DFT results

crystal	symmetry	system	theory	result	observed
hafnium oxide	Pca2_1	+3% uniaxial strain along [100]	PBE	calculated direct band gap 4.599 eV	unstrained HfO2 (monoclinic, P21/c): smallest direct gap = 5.61 eV (powder, 300 K, diffuse reflectance)
TiTaAl2	P4/mmm	-	PBE	product of resistivity and electron mean free path along the c direction 10.88 10⁻¹⁶ Ω m²	-
Ba3HfTi2O9	P-3m1	-	MACE-MPA-0 (machine-learned potential)	Voigt–Reuss–Hill shear modulus 98.88 GPa; polycrystalline Young's modulus (Hill) 246.9 GPa; elastic stiffness constant C11 300.9 GPa; elastic stiffness constant C12 99.48 GPa; elastic stiffness constant C13 92.09 GPa; elastic stiffness constant C33 302.4 GPa	-
W2Zr2SeTe7	Pm	on the lattice of W2Mo2SeTe7	rev-vdW-DF2	mean nearest-neighbour distance 2.726 Å; average distance from the Zr site to its 6 nearest neighbors 2.822 Å	-